First-principles data

* LuO3Y [#62]: PBE0 calculated smallest direct gap 6.815 eV
* C10H10Br2O2 [#9], P = 2 GPa: optB88-vdW calculated smallest direct gap 1.514 eV
* chalcopyrite MgP2Si [#122], under uniaxial strain of -3% in the [110] direction: HSE06 calculated smallest direct gap 2.129 eV, hole mass (harmonic mean over directions) 0.381 m_e, energy relative to the unstrained cell 5.398 meV/atom, uniaxial stress, positive in tension -2.791 GPa; vs measured: unstrained MgP2Si (chalcopyrite, I-42d): band gap = 2.34 eV (UV-vis-NIR transmittance)
* B2O3-II: HSE06 calculated smallest direct gap 10.89 eV
* pyrochlore O7Sc2Si2 [#227], shear strain of +6.75% between the [001] and [110] directions: HSE03 calculated smallest direct gap 5.364 eV
* NaSbV4O12 [P-1], +3% biaxial strain in the (001) plane: HSE06 calculated smallest direct gap 2.592 eV
* C5H5NO3S [#14], P = 3 GPa: HSE03 calculated smallest direct gap 4.014 eV
* Ag3PS4 [#121]: GW (G0W0 from HSE06) calculated smallest direct gap 2.742 eV; vs measured: Ag3PS4 (Pmn21): band gap = 2.43 eV (powder, diffuse reflectance)